ordered Ge$_{0.5}$Sn$_{0.5}$O$_2$ (C2), at 2.5 GPa
functional: PET-MAD-S 1.6 (machine-learned potential)
cell volume per atom: 14.5 Å³/atom

orthorhombic SnTi$_3$, -3% biaxial strain in the (001) plane
functional: r²SCAN+D3(BJ)
cell volume per atom: 16.7 Å³/atom

PbCdSnS3 (Imm2)
functional: r²SCAN
cell volume per atom: 24.0 Å³/atom

Ba$_2$KO$_6$I (R-3), -0.8% uniaxial strain along [11-20]
functional: PBEsol
cell volume per atom: 16.1 Å³/atom

VAu (P4/mmm), -1.5% uniaxial strain along [001]
functional: SevenNet-l3i5 (machine-learned potential)
cell volume per atom: 15.8 Å³/atom

C49 zirconium disilicide, at 5 GPa
functional: SevenNet-l3i5 (machine-learned potential)
cell volume per atom: 16.2 Å³/atom
measured: ZrSi2 (Cmcm) at ambient pressure: volume 16.79 Å³/atom (diffraction)

Ti3Ru (Fm-3m), at 10 GPa
functional: AM05
cell volume per atom: 14.2 Å³/atom

Co$_6$MnTi (P4/mmm)
functional: MACE-MPA-0 (machine-learned potential)
cell volume per atom: 11.5 Å³/atom

BeZnSeTe (P3m1)
functional: SevenNet-l3i5 (machine-learned potential)
cell volume per atom: 23.5 Å³/atom

NiCo$_2$W (P4/mmm), +1.2% uniaxial strain along [001]
functional: BEEF-vdW
cell volume per atom: 11.9 Å³/atom

C$_2$Br$_3$N (Cmc2$_1$), at 3 GPa
functional: LDA
cell volume per atom: 18.4 Å³/atom

Ir4HgGa3 (P4/mmm)
functional: PBEsol
cell volume per atom: 14.5 Å³/atom

CaAgAs (I41md)
functional: MS-PBEl
cell volume per atom: 23.8 Å³/atom
measured: CaAgAs (P-62m): volume 21.32 Å³/atom (diffraction)

Zn$_2$Pb$_3$STe$_4$ (R3m)
functional: r²SCAN
cell volume per atom: 31.2 Å³/atom

cubic Laves phase Ru$_2$Np
functional: r²SCAN
remark: doubtful
cell volume per atom: 17.6 Å³/atom
measured: volume 17.20 Å³/atom (diffraction)

krypton (Fm-3m), at 6 GPa
functional: r²SCAN+D3(BJ)
cell volume per atom: 30.1 Å³/atom